Relaxed structures from a DFT study of Pt on Be's site in BeO (P63mc)

They can include metastable forms and reference structures, such as a clean host or a free molecule. Learned potentials proposed many of the starting structures, and made any amorphous part.

A periodic cell (Be111O112Pt, charge -1, atomic moments summing to 0.9 μB), relaxed in r2SCAN:
224
Lattice="-1.3454 11.6517 -4.3705 -9.4179 6.991 4.3705 9.4179 -2.3303 8.741" pbc="T T T"
O -1.346 8.544 -2.722
O -2.699 10.867 -2.714
O 0.012 10.861 -2.711
O -4.045 13.201 -2.713
Be -1.345 10.106 -2.19
Be -2.707 12.418 -2.14
O -0.018 3.606 -0.677
O -1.405 5.542 -0.53
O -2.705 7.8 -0.534
O 0.001 7.793 -0.533
O -4.042 10.099 -0.534
O -1.346 10.107 -0.53
O 1.352 10.097 -0.531
O -5.383 12.422 -0.534
O -2.72 12.411 -0.481
O -6.706 14.73 -0.536
Pt 0.054 1.591 -0.09
Be -1.375 3.961 -0.004
Be 0 6.237 -0.008
Be -2.718 6.257 0.006
Be -4.042 8.556 0
Be -1.348 8.557 -0.002
Be 1.353 8.551 0
Be -5.378 10.876 -0.003
Be -2.696 10.87 0.015
Be 0.006 10.868 0.015
Be -6.719 13.194 -0.001
Be -4.042 13.202 0.014
Be -8.048 15.489 0.006
Be -5.372 15.527 -0.003
Be -9.366 17.8 -0.006
O -4.036 3.883 1.65
O -6.693 8.559 1.614
O -4.023 8.552 1.648
O -8.042 10.898 1.614
O -5.368 10.883 1.647
O 2.676 10.879 1.646
O -6.714 13.212 1.648
O -5.377 15.538 1.648
O -1.349 3.902 1.661
O 1.349 3.901 1.663
O -5.382 6.213 1.657
O -2.699 6.227 1.66
O 0.002 6.222 1.652
O 2.702 6.223 1.661
O -1.341 8.547 1.652
O 1.349 8.546 1.654
O 4.04 8.549 1.657
O -2.687 10.87 1.663
O -0.003 10.868 1.663
O -9.419 13.204 1.657
O -4.037 13.211 1.662
O -1.345 13.204 1.656
O -8.066 15.52 1.66
O 0.002 1.554 1.989
Be 1.365 0.764 2.233
Be -2.682 3.103 2.181
Be 0.001 3.129 2.235
Be 2.683 3.099 2.181
Be -4.034 5.436 2.189
Be -1.347 5.448 2.187
Be 1.35 5.445 2.186
Be 4.035 5.428 2.186
Be -5.36 7.772 2.196
Be -2.685 7.774 2.19
Be 0.003 7.769 2.184
Be 2.695 7.771 2.191
Be -6.719 10.103 2.174
Be -4.032 10.1 2.189
Be -1.345 10.096 2.192
Be 1.341 10.098 2.19
Be 4.019 10.105 2.195
Be -8.057 12.445 2.197
Be -5.377 12.431 2.19
Be -2.689 12.43 2.184
Be -0.002 12.428 2.184
Be -9.418 14.76 2.189
Be -6.717 14.76 2.191
Be -4.038 14.761 2.19
Be -8.065 17.081 2.185
O -7.655 7.502 3.694
O 6.325 9.863 3.695
O 4.044 0.775 3.838
O -2.681 3.103 3.841
O 2.684 3.097 3.842
O 5.378 3.104 3.834
O -6.667 5.332 3.839
O -4.013 5.425 3.837
O -1.34 5.444 3.842
O 1.346 5.441 3.842
O 4.02 5.407 3.837
O 5.33 7.672 3.837
O -5.274 7.768 3.839
O -2.659 7.772 3.84
O 0.004 7.768 3.838
O 2.676 7.759 3.839
O -6.705 10.111 3.817
O -4.023 10.105 3.838
O -1.348 10.099 3.842
O 1.316 10.097 3.839
O 3.932 10.1 3.838
O -5.369 12.436 3.838
O -2.687 12.43 3.836
O -0.003 12.428 3.836
O -8.018 12.523 3.841
O -6.707 14.785 3.841
O -4.037 14.76 3.834
O 1.377 0.757 3.892
O 0.001 3.142 3.894
Be 4.037 -0.775 4.369
Be 2.699 1.548 4.386
Be 0.001 1.552 4.364
Be 5.381 1.554 4.368
Be -1.346 3.893 4.387
Be 1.349 3.891 4.387
Be 4.027 3.869 4.37
Be -5.363 6.203 4.361
Be -2.681 6.217 4.369
Be 0.004 6.215 4.372
Be 2.689 6.209 4.37
Be 5.363 6.175 4.373
Be -6.677 8.526 4.364
Be -3.996 8.549 4.375
Be -1.332 8.546 4.373
Be 1.342 8.544 4.371
Be 4.026 8.537 4.359
Be 6.683 8.501 4.359
Be -8.059 10.929 4.366
Be -5.376 10.878 4.365
Be -2.69 10.878 4.371
Be -0.01 10.876 4.372
Be 2.653 10.877 4.374
Be 5.327 10.857 4.36
Be -6.702 13.239 4.377
Be -4.031 13.205 4.37
Be -1.344 13.203 4.368
Be 1.342 13.204 4.37
Be -5.371 15.549 4.375
Be -2.687 15.525 4.358
O 6.694 -0.758 5.982
O 2.692 1.557 6.033
O 5.369 1.561 6.017
O -1.35 3.892 6.035
O 1.351 3.889 6.035
O 4.031 3.882 6.021
O 6.713 3.894 6.015
O -5.375 6.21 6.019
O -2.686 6.216 6.021
O 0.002 6.215 6.025
O 2.691 6.213 6.022
O 5.375 6.204 6.025
O -6.712 8.536 6.032
O -4.022 8.547 6.026
O -1.337 8.544 6.023
O 1.345 8.543 6.022
O 4.036 8.543 6.015
O -5.383 10.869 6.019
O -2.691 10.87 6.02
O -0.003 10.869 6.021
O 2.681 10.872 6.025
O -4.037 13.189 6.016
O -1.344 13.188 6.017
O 1.348 13.187 6.016
O -2.692 15.496 5.982
Be 6.72 0.783 6.544
Be 0 3.106 6.55
Be 2.696 7.769 6.548
Be -1.345 14.748 6.543
Be 4.033 0.778 6.559
Be 2.693 3.107 6.561
Be 5.376 3.111 6.557
Be 8.055 3.127 6.566
Be -4.034 5.438 6.551
Be -1.343 5.442 6.563
Be 1.346 5.44 6.563
Be 4.035 5.433 6.556
Be 6.723 5.444 6.556
Be -5.373 7.765 6.553
Be -2.687 7.77 6.553
Be 0.004 7.766 6.561
Be 5.379 7.764 6.552
Be -4.038 10.096 6.554
Be -1.346 10.098 6.554
Be 1.343 10.098 6.557
Be 4.033 10.096 6.552
Be -2.691 12.421 6.555
Be 0.002 12.42 6.557
Be 2.696 12.42 6.556
Be -4.04 14.739 6.564
O 4.024 0.782 8.207
O 6.71 0.79 8.191
O 0.001 3.099 8.192
O 2.692 3.104 8.204
O 5.368 3.118 8.209
O -4.034 5.442 8.199
O -1.341 5.441 8.213
O 1.344 5.439 8.212
O 4.036 5.435 8.202
O -2.693 7.773 8.192
O 0.001 7.766 8.211
O 2.697 7.771 8.191
O -1.347 10.099 8.199
O 1.345 10.098 8.202
O -2.692 12.412 8.204
O 0.003 12.409 8.209
O -1.344 14.735 8.191
Be 5.375 1.557 8.736
Be 1.344 3.871 8.727
Be 4.029 3.886 8.747
Be -2.698 6.224 8.729
Be 2.7 6.221 8.729
Be 1.357 8.548 8.729
Be -1.355 8.55 8.727
Be -2.694 10.87 8.739
Be -0.001 10.866 8.745
Be -1.345 13.195 8.736
Be 0.002 6.216 8.759
O 1.35 3.841 10.351
O 0.002 6.215 10.43
O -1.379 8.57 10.351
Be 2.699 3.082 10.935
Be -1.424 5.391 10.904
Be 1.429 5.383 10.896
Be -0.004 7.868 10.896

A periodic cell (Be111O112Pt, charge +1, atomic moments summing to 0.9 μB), relaxed in r2SCAN:
224
Lattice="-1.3454 11.6517 -4.3705 -9.4179 6.991 4.3705 9.4179 -2.3303 8.741" pbc="T T T"
O -1.346 8.54 -2.719
O -2.703 10.845 -2.704
O -0.004 10.87 -2.716
O -4.053 13.193 -2.718
Be -1.347 10.088 -2.173
Be -2.736 12.396 -2.151
O 0.103 3.585 -0.583
O -1.372 5.524 -0.533
O -2.7 7.79 -0.531
O 0.005 7.8 -0.532
O -4.043 10.097 -0.529
O -1.347 10.104 -0.53
O 1.347 10.108 -0.536
O -5.38 12.424 -0.535
O -2.701 12.422 -0.524
O -6.711 14.747 -0.539
Pt -0.156 1.645 -0.252
Be -1.363 4.017 0.025
Be -2.709 6.255 0.008
Be 0.019 6.264 0.002
Be -4.039 8.551 0.004
Be -1.346 8.556 0.004
Be 1.355 8.562 0.002
Be -5.376 10.877 0.002
Be -2.693 10.869 0.008
Be -0.002 10.875 0.002
Be -6.716 13.207 -0.003
Be -4.039 13.206 0.005
Be -1.348 13.203 0.003
Be -8.053 15.506 0.004
Be -9.378 17.784 0.019
O -4.03 3.881 1.647
O -6.717 8.554 1.638
O -8.036 10.909 1.622
O -0.004 10.877 1.648
O 2.678 10.876 1.646
O -6.705 13.225 1.643
O -4.029 13.209 1.65
O -1.343 13.206 1.647
O -5.371 15.543 1.646
O -1.344 3.906 1.655
O 1.365 3.907 1.67
O -5.38 6.212 1.656
O -2.692 6.225 1.659
O 0.007 6.225 1.655
O 2.706 6.225 1.663
O -1.343 8.55 1.654
O 1.348 8.55 1.654
O 4.04 8.542 1.657
O -4.03 8.551 1.651
O -5.372 10.882 1.651
O -2.689 10.876 1.652
O -9.41 13.213 1.657
O -8.065 15.535 1.655
O -0.039 1.575 1.751
Be 1.367 0.763 2.198
Be -2.691 3.107 2.186
Be 2.701 3.108 2.197
Be 0.005 3.161 2.22
Be -4.03 5.438 2.187
Be 4.037 5.423 2.188
Be -1.344 5.463 2.195
Be 1.356 5.461 2.2
Be -5.355 7.768 2.188
Be -2.686 7.777 2.19
Be 0.002 7.778 2.187
Be 2.688 7.77 2.191
Be -6.709 10.112 2.184
Be -4.029 10.103 2.188
Be -1.345 10.102 2.187
Be 1.334 10.101 2.184
Be 3.995 10.091 2.185
Be -5.37 12.437 2.186
Be -2.686 12.428 2.184
Be 0 12.426 2.185
Be -8.039 12.48 2.189
Be -9.413 14.77 2.19
Be -6.712 14.774 2.187
Be -4.036 14.757 2.182
Be -8.065 17.086 2.189
O 1.343 0.777 3.836
O 4.038 0.777 3.839
O -2.684 3.105 3.832
O 0 3.116 3.849
O 2.687 3.095 3.843
O 5.382 3.098 3.84
O -6.694 5.383 3.836
O -4.022 5.432 3.835
O -1.341 5.442 3.845
O 1.34 5.437 3.849
O 4.016 5.396 3.839
O -7.794 7.605 3.792
O 5.316 7.646 3.837
O -5.32 7.767 3.837
O -2.674 7.77 3.84
O -0.002 7.765 3.843
O 2.669 7.753 3.841
O 6.371 9.771 3.787
O -6.709 10.113 3.837
O -4.024 10.102 3.838
O -1.346 10.099 3.837
O 1.322 10.096 3.835
O 3.95 10.081 3.835
O -5.364 12.44 3.836
O -2.681 12.429 3.833
O 0.003 12.427 3.834
O -8.001 12.549 3.839
O -6.702 14.8 3.838
O -4.03 14.761 3.83
Be 4.033 -0.773 4.368
Be 2.691 1.549 4.375
Be 5.38 1.553 4.373
Be -4.029 3.882 4.368
Be -1.348 3.886 4.373
Be 1.351 3.881 4.375
Be 4.031 3.862 4.377
Be 5.353 6.144 4.379
Be -5.362 6.203 4.369
Be -2.688 6.219 4.368
Be 0.001 6.217 4.371
Be 2.688 6.201 4.37
Be 6.656 8.367 4.406
Be -4.004 8.549 4.374
Be -1.341 8.549 4.368
Be 1.338 8.544 4.368
Be 4.008 8.507 4.369
Be -6.638 8.55 4.389
Be 5.261 10.824 4.394
Be -5.354 10.886 4.37
Be -2.684 10.876 4.37
Be -0.009 10.874 4.37
Be 2.647 10.872 4.374
Be -7.956 11.028 4.408
Be -4.023 13.201 4.366
Be -1.339 13.195 4.369
Be 1.346 13.2 4.369
Be -6.68 13.267 4.379
Be -2.685 15.506 4.356
Be -5.367 15.551 4.371
O 6.702 -0.782 6.01
O 2.691 1.549 6.023
O 5.387 1.548 6.029
O -1.343 3.885 6.022
O 1.35 3.88 6.025
O 4.035 3.872 6.028
O 6.72 3.889 6.02
O -5.379 6.215 6.02
O -2.688 6.216 6.022
O 0.001 6.214 6.047
O 2.69 6.206 6.026
O 5.372 6.194 6.03
O -6.724 8.546 6.026
O -4.029 8.543 6.026
O -1.343 8.546 6.024
O 1.344 8.543 6.023
O 4.031 8.535 6.019
O -5.377 10.867 6.021
O -2.687 10.868 6.021
O -0.001 10.872 6.021
O 2.682 10.871 6.023
O -4.035 13.181 6.014
O -1.341 13.193 6.021
O 1.35 13.194 6.017
O -2.697 15.489 5.991
Be -1.364 5.426 6.527
Be 1.364 5.422 6.53
Be 0 7.792 6.528
Be 4.035 0.774 6.556
Be 6.731 0.776 6.552
Be 0.004 3.1 6.55
Be 2.696 3.096 6.559
Be 5.382 3.104 6.56
Be 8.062 3.15 6.557
Be -4.035 5.439 6.553
Be 4.036 5.422 6.563
Be 6.723 5.439 6.561
Be 5.364 7.746 6.569
Be -5.371 7.765 6.561
Be -2.69 7.771 6.555
Be 2.691 7.762 6.552
Be -4.031 10.095 6.559
Be -1.344 10.102 6.556
Be 1.341 10.102 6.555
Be 4.016 10.085 6.563
Be -2.689 12.414 6.556
Be 0.004 12.419 6.556
Be 2.695 12.422 6.555
Be -4.059 14.708 6.558
Be -1.345 14.735 6.553
O 4.04 0.775 8.207
O 6.765 0.756 8.208
O 0.005 3.1 8.198
O 2.691 3.104 8.208
O 5.383 3.105 8.213
O -4.029 5.447 8.205
O -1.34 5.438 8.219
O 1.337 5.439 8.222
O 4.031 5.433 8.212
O -2.687 7.769 8.209
O 0.004 7.766 8.221
O 2.695 7.766 8.2
O -1.341 10.094 8.207
O 1.35 10.1 8.202
O -2.691 12.407 8.208
O 0.008 12.415 8.209
O -1.347 14.733 8.207
Be -0.003 6.218 8.456
Be 5.38 1.555 8.744
Be 1.345 3.861 8.736
Be 4.035 3.881 8.745
Be -2.705 6.226 8.735
Be 2.706 6.224 8.738
Be -1.359 8.557 8.737
Be 1.374 8.56 8.728
Be -2.692 10.866 8.741
Be 0.006 10.87 8.742
Be -1.34 13.174 8.742
O 1.345 3.868 10.378
O -1.353 8.572 10.383
O -0.045 6.241 10.79
Be 2.706 3.082 10.928
Be -1.487 5.327 10.898
Be 1.443 5.38 10.922
Be 0.025 7.949 10.899

A periodic cell (Be111O112Pt, charge +3, atomic moments summing to 0.9 μB), relaxed in r2SCAN with forces of up to 0.16 eV/Å left:
224
Lattice="-1.3454 11.6517 -4.3705 -9.4179 6.991 4.3705 9.4179 -2.3303 8.741" pbc="T T T"
O -1.346 8.54 -2.716
O -2.699 10.849 -2.701
O -0.005 10.867 -2.708
O -4.046 13.193 -2.712
Be -1.348 10.073 -2.148
Be -2.76 12.377 -2.125
O 0.088 3.485 -0.581
O -1.356 5.492 -0.534
O -2.696 7.779 -0.529
O 0.004 7.787 -0.531
O -4.04 10.095 -0.526
O -1.347 10.098 -0.523
O 1.346 10.101 -0.53
O -5.38 12.425 -0.531
O -2.695 12.422 -0.525
O -6.72 14.756 -0.537
Pt -0.109 1.613 -0.25
Be -2.713 6.254 0.013
Be 0.013 6.263 0.013
Be -4.037 8.547 0.006
Be -1.345 8.549 0.013
Be 1.352 8.554 0.009
Be -5.374 10.876 0.005
Be -2.692 10.862 0.02
Be 0 10.865 0.017
Be 2.687 10.874 0.002
Be -6.719 13.207 -0.001
Be -4.042 13.205 0.016
Be -1.345 13.198 0.018
Be -8.059 15.5 0.008
Be -5.381 15.535 0.004
Be -1.425 4.036 0.068
Be -9.399 17.707 0.067
O -4.026 3.878 1.648
O -6.726 8.55 1.64
O -8.041 10.899 1.619
O -6.712 13.217 1.647
O -1.343 13.2 1.649
O -5.377 15.537 1.648
O -0.023 1.564 1.724
O -1.341 3.897 1.662
O 1.363 3.899 1.673
O -5.383 6.212 1.654
O -2.691 6.218 1.659
O 0.004 6.22 1.659
O 2.698 6.217 1.66
O -4.036 8.545 1.655
O -1.345 8.546 1.658
O 1.346 8.545 1.658
O 4.039 8.54 1.653
O -5.378 10.875 1.655
O -2.692 10.872 1.655
O -0.003 10.873 1.653
O 2.683 10.872 1.65
O -9.411 13.208 1.654
O -4.033 13.202 1.652
O -8.069 15.535 1.653
Be 1.403 0.741 2.233
Be -2.7 3.11 2.212
Be 2.712 3.114 2.222
Be 0.008 3.188 2.245
Be -4.032 5.44 2.191
Be 4.038 5.427 2.191
Be -1.345 5.474 2.211
Be 1.353 5.471 2.213
Be -5.354 7.763 2.176
Be -2.686 7.776 2.19
Be 0 7.779 2.193
Be 2.685 7.769 2.189
Be -6.704 10.113 2.173
Be -4.028 10.1 2.189
Be -1.346 10.099 2.191
Be 1.334 10.098 2.186
Be 3.992 10.084 2.171
Be -5.372 12.433 2.186
Be -2.688 12.423 2.189
Be 0.002 12.421 2.19
Be -8.046 12.476 2.174
Be -4.042 14.749 2.182
Be -9.413 14.764 2.192
Be -6.716 14.767 2.187
Be -8.053 17.074 2.206
O 1.346 0.773 3.839
O 4.039 0.775 3.844
O -2.688 3.105 3.838
O 0.001 3.108 3.846
O 2.69 3.098 3.849
O 5.382 3.097 3.842
O -6.72 5.422 3.836
O -4.035 5.436 3.836
O 4.024 5.411 3.84
O -7.898 7.663 3.821
O 5.341 7.696 3.835
O -5.369 7.766 3.837
O -2.689 7.768 3.838
O -0.003 7.762 3.849
O 2.678 7.755 3.839
O 6.446 9.83 3.788
O -6.724 10.105 3.847
O -4.032 10.097 3.84
O -1.347 10.095 3.838
O 1.332 10.094 3.836
O 3.985 10.079 3.833
O -5.373 12.432 3.839
O -2.686 12.425 3.836
O 0.005 12.424 3.838
O -8.034 12.498 3.837
O -6.714 14.779 3.838
O -4.035 14.754 3.83
O -1.344 5.439 3.852
O 1.339 5.436 3.855
Be -2.687 15.496 4.336
Be 2.697 1.549 4.388
Be 5.38 1.553 4.374
Be -1.352 3.883 4.379
Be 1.355 3.879 4.383
Be 4.037 3.867 4.382
Be 5.36 6.149 4.38
Be -5.365 6.202 4.381
Be -2.695 6.219 4.369
Be -0.001 6.218 4.376
Be 2.692 6.205 4.371
Be 6.673 8.33 4.443
Be -1.346 8.55 4.366
Be 1.34 8.544 4.366
Be 4.003 8.51 4.378
Be -6.584 8.603 4.437
Be -4.003 8.553 4.378
Be -5.338 10.895 4.379
Be -2.681 10.875 4.372
Be -0.009 10.871 4.37
Be 2.644 10.872 4.378
Be 5.211 10.866 4.436
Be -7.917 11.027 4.445
Be -4.024 13.199 4.366
Be -1.341 13.188 4.367
Be 1.343 13.197 4.37
Be -6.684 13.255 4.382
Be -5.374 15.542 4.365
O 6.707 -0.784 6.002
O 2.696 1.545 6.028
O 5.395 1.542 6.036
O -1.346 3.876 6.02
O 1.352 3.873 6.024
O 4.04 3.871 6.03
O 6.723 3.885 6.023
O -5.384 6.214 6.024
O -2.695 6.213 6.019
O 2.696 6.205 6.023
O 5.377 6.2 6.027
O -6.723 8.547 6.034
O -4.034 8.542 6.022
O -1.348 8.548 6.02
O 1.347 8.546 6.02
O 4.034 8.535 6.021
O -5.38 10.868 6.024
O -2.691 10.87 6.022
O 0 10.873 6.02
O 2.689 10.872 6.022
O -4.038 13.186 6.018
O -1.343 13.197 6.024
O 1.349 13.198 6.021
O -2.696 15.493 5.988
O 0 6.21 6.072
Be 6.731 0.772 6.531
Be 0.003 3.092 6.548
Be 8.064 3.15 6.543
Be -1.384 5.412 6.511
Be 1.383 5.41 6.513
Be -2.691 7.769 6.548
Be -0.001 7.811 6.508
Be 2.689 7.761 6.548
Be -4.064 14.711 6.542
Be -1.349 14.726 6.541
Be 4.036 0.77 6.557
Be 2.701 3.091 6.559
Be 5.384 3.103 6.559
Be -4.039 5.431 6.554
Be 4.04 5.42 6.561
Be 6.723 5.434 6.563
Be 5.355 7.739 6.581
Be -5.357 7.757 6.577
Be -4.028 10.095 6.563
Be -1.347 10.107 6.551
Be 1.34 10.104 6.552
Be 4.005 10.079 6.577
Be -2.691 12.413 6.554
Be 0.002 12.417 6.554
Be 2.691 12.422 6.559
O 6.814 0.726 8.216
O 4.051 0.77 8.212
O 0.005 3.096 8.196
O 2.693 3.101 8.21
O 5.392 3.096 8.216
O -4.036 5.44 8.203
O -1.347 5.431 8.21
O 1.345 5.433 8.214
O 4.035 5.431 8.212
O -2.69 7.767 8.202
O 0.004 7.77 8.21
O 2.698 7.765 8.198
O -1.343 10.096 8.204
O 1.351 10.1 8.201
O -2.693 12.414 8.21
O 0.005 12.422 8.21
O -1.351 14.746 8.216
Be -0.002 6.214 8.28
Be 1.344 3.852 8.717
Be 4.034 3.879 8.741
Be -2.713 6.225 8.712
Be 2.711 6.225 8.719
Be -1.364 8.558 8.713
Be 1.377 8.56 8.709
Be -2.693 10.864 8.739
Be 0.005 10.868 8.735
Be -1.344 13.152 8.748
Be 5.353 1.568 8.758
O 1.341 3.873 10.38
O -1.351 8.564 10.374
Be -1.483 5.333 10.804
Be 1.437 5.381 10.82
O -0.041 6.236 10.822
Be 0.02 7.937 10.806
Be 2.709 3.081 10.916

A periodic cell (Be51O52Pt, charge -4), relaxed in r2SCAN with forces of up to 0.22 eV/Å left:
104
Lattice="6.7271 6.991 0 -2.6908 9.3213 0 4.0363 2.3303 8.741" pbc="T T T"
Be -1.576 8.838 0.015
Be -0.381 10.94 0.025
Be 2.756 10.869 0
O 4.038 3.87 1.649
O 1.358 3.896 1.682
O 0.008 6.185 1.669
O 2.698 6.217 1.656
O 5.361 6.203 1.665
O -1.327 8.496 1.676
O 1.344 8.535 1.658
O 4.027 8.547 1.656
O 0.056 10.877 1.676
O 2.736 10.878 1.665
O 5.391 10.892 1.66
O 4.033 13.219 1.654
Be -1.472 10.167 1.76
Be 1.345 10.09 2.148
Be 2.682 3.076 2.183
Be 1.353 5.436 2.179
Be 4.033 5.427 2.169
Be -0.006 7.769 2.158
Be 2.684 7.776 2.17
Be 5.365 7.762 2.234
Be 4.066 10.091 2.188
Be 6.733 10.109 2.234
Be 2.697 12.425 2.168
Be 5.386 12.435 2.183
Be 4.047 14.789 2.178
O 6.701 8.555 2.44
O 2.677 3.102 3.827
O 4.015 5.415 3.813
O 1.352 5.467 3.823
O 0.002 7.751 3.835
O 2.664 7.78 3.824
O 1.358 10.085 3.806
O 4.054 10.091 3.833
O 2.69 12.426 3.803
O 5.368 12.454 3.822
O 4.027 14.777 3.814
O 5.242 7.697 3.929
O 6.719 10.252 3.931
O 8.139 7.718 4.046
Be 6.754 8.53 4.079
Be 4.021 3.871 4.343
Be 2.681 6.231 4.345
Be 2.689 10.852 4.338
Be 4.038 13.233 4.34
Be 1.34 3.92 4.388
Be 5.364 6.2 4.382
Be 1.326 8.546 4.357
Be 4.011 8.538 4.422
Be -0.006 10.847 4.373
Be 5.373 10.907 4.422
Be 6.72 13.21 4.378
Be 5.393 15.547 4.391
O 4.023 3.898 5.939
O 2.657 10.82 5.927
O 4.062 13.258 5.921
O 2.66 6.243 5.955
O 5.41 6.208 5.99
O 1.329 8.538 6.005
O 4.014 8.536 6.044
O 9.443 8.541 6.006
O 5.351 10.885 6.038
O 8.056 10.916 5.995
O 6.73 13.211 6.007
O 5.395 15.508 6.049
O 6.719 8.559 6.067
Be 2.66 3.098 6.522
Be 4.033 5.481 6.503
Be 8.061 7.777 6.533
Be 1.342 10.103 6.536
Be 2.744 12.401 6.519
Be 8.069 12.441 6.548
Be 4.046 14.748 6.544
Be 2.683 7.779 6.573
Be 5.403 7.775 6.572
Be 6.708 10.089 6.566
Be 6.724 14.744 6.567
Be 4.015 10.132 6.657
Be 5.326 12.411 6.66
O 3.446 12.009 7.823
O 3.985 5.865 8.001
O 9.047 9.94 8.031
O 6.763 5.431 8.171
O 5.448 7.734 8.229
O 8.073 7.705 8.214
O 2.64 7.823 8.216
O 4.164 9.912 8.215
O 6.69 10.082 8.223
O 5.646 12.378 8.206
O 8.138 12.446 8.191
O 6.754 14.761 8.216
O 8.05 17.078 8.166
Pt 4.177 3.824 8.73
Be 5.359 6.124 8.728
Be 4.079 8.492 8.736
Be 6.742 8.531 8.71
Be 9.431 8.593 8.72
Be 5.355 10.873 8.704
Be 8.029 10.874 8.715
Be 9.422 13.246 8.726
Be 5.381 15.505 8.721
Be 8.078 15.581 8.735
